Simulation summary

Task: estimate the GGA-PBE result for delta-TiH2 [Fm-3m].
Answer: formation enthalpy -0.49 eV atom⁻¹
Experimentally, TiH2 (Fm-3m) has a formation enthalpy of -144 kJ/mol, or -0.497 eV/atom (cubic, 298 K).

Q: What does GW (G₀W₀@PBE) give for GaAlO3 [#161]?
A: The calculated energy gap is 6.16 eV.
When GaAlO3 (alloy, R-3c) is measured, the band gap is 6.45 eV (film, XPS energy-loss onset).